Simulation summary

According to GW (G0W0 from PBE), rock-salt calcium monosulfide has a calculated smallest direct gap of 4.959 eV. Experimentally, it has a smallest direct gap of 5.3 eV.
At the PBEsol level, ceria (CeO2) (space group Fm-3m) (+2% uniaxial strain along [111], other dimensions held) shows a calculated smallest direct gap of 1.990 eV. In experiments on unstrained CeO2 (cubic fluorite, Fm-3m), the smallest direct gap is 3.27 eV (powder, UV-vis absorption).
According to SCC-DFTB (tight binding), hexagonal diamond elemental silicon (space group P6$_3$/mmc) has a calculated smallest direct gap of 1.256 eV. In experiments on Si (phase not stated), the smallest direct gap is 3.4 eV (4 K).
At the RPBE level, Al$_2$AsSb (space group P-4m2) (P = 2 GPa) shows a calculated smallest direct gap of 0.794 eV.
According to GW (G0W0 from LDA), rock-salt sodium bromide (space group Fm-3m) (+1% isotropic strain within the (111) plane) has a calculated smallest direct gap of 6.523 eV. When unstrained NaBr (Fm-3m) is measured, the band gap is 7.4 eV.
At the GW (G0W0 from PBE) level, ZnO (space group F-43m) (-1.2% uniaxial strain along [110]) shows a calculated smallest direct gap of 1.794 eV. In the lab, unstrained ZnO (zinc blende, F-43m) shows a band gap of 3.27 eV.
According to HSE06@PBE, LiYTe2 (space group R-3m) has a calculated smallest direct gap of 2.972 eV.
According to GW (G0W0 from PBE), zirconium(IV) oxide (space group P4$_2$/nmc) (+1% isotropic strain within the (001) plane) has a calculated smallest direct gap of 5.435 eV. Experiment gives ZrO2 (tetragonal, P42/nmc) a smallest direct gap of 5.87 eV (film, nanostructure, 5 nm layers in Al2O3 nanolaminate, Al2O3 absorption subtracted, optical transmission and reflection).
At the HSE06 level, AlBNP (space group P3m1) (-1% axial strain in the [1-100] direction) shows a calculated smallest direct gap of 2.165 eV.
According to PBE0, gallium mononitride has a calculated smallest direct gap of 3.807 eV. Measurements on GaN (P63mc) find a band gap of 3.36 eV (bulk).
At the B3PW91 level, GaBP$_2$ (space group P-4m2) shows a calculated smallest direct gap of 1.948 eV.
According to GW (G0W0 from PBE), Be2C (space group Fm-3m) (+0.8% uniaxial strain along [111]) has a calculated smallest direct gap of 5.144 eV.
According to HSE03, chalcopyrite GaAlAs$_2$ has a calculated smallest direct gap of 1.935 eV.
According to LAK, InAl$_2$As$_3$ (space group I-4m2) (constrained to the GaAl$_2$As$_3$ lattice) has a calculated smallest direct gap of 2.165 eV.
According to HSE06@PBE, platinous sulfide (space group P4$_2$/mmc) (-1.5% isotropic strain within the (001) plane) has a calculated smallest direct gap of 1.518 eV. Experimentally, unstrained PtS (P42/mmc) has an optical gap of 1.4 eV (at an unstated temperature, by diffuse reflectance).
At the PBEsol level, rock-salt magnesium monosulfide (space group Fm-3m) (+1.5% axial strain in the [110] direction) shows a calculated smallest direct gap of 3.531 eV.
At the PBE0 level, YPtAs (space group F-43m) (constrained to the YPtSb lattice) (remark: doubtful: the run may have ended in a false, metastable or unconverged electronic or spin state) shows a calculated smallest direct gap of 0.502 eV.
According to mBJ, rutile tin(IV) oxide (+1.5% isotropic strain within the (001) plane) has a calculated smallest direct gap of 2.735 eV. Measurements on unstrained SnO2 (rutile, P42/mnm) find a band gap of 3.6 eV (direct, low temperature).
At the HSE06@PBE level, lithium fluoride (+1% axial strain in the [001] direction) shows a calculated smallest direct gap of 11.38 eV. Experiment gives unstrained LiF (Fm-3m) a band gap of 13.6 eV (direct, at zone centre).
According to HSE06@PBE, BaMg$_2$Sb$_2$ (space group P-3m1) has a calculated smallest direct gap of 2.160 eV.
According to GW (G0W0 from PBE), galena (lead monosulfide) (space group Fm-3m) (+3% biaxial strain in (001), no Poisson relaxation) has a calculated smallest direct gap of 0.928 eV. Experiment gives unstrained PbS (rocksalt, Fm-3m) a smallest direct gap of 0.41 eV (300 K, direct).
At the optB88-vdW level, HfSiC$_2$ (space group R3m) (-1% axial strain in the [0001] direction) shows a calculated smallest direct gap of 1.350 eV.
According to HSE06@PBE, GaAlN$_2$ (space group R3m) (P = 1.5 GPa) has a calculated smallest direct gap of 4.092 eV.
According to HSE06, SrCd$_2$As$_2$ (space group P-3m1) has a calculated smallest direct gap of 1.016 eV.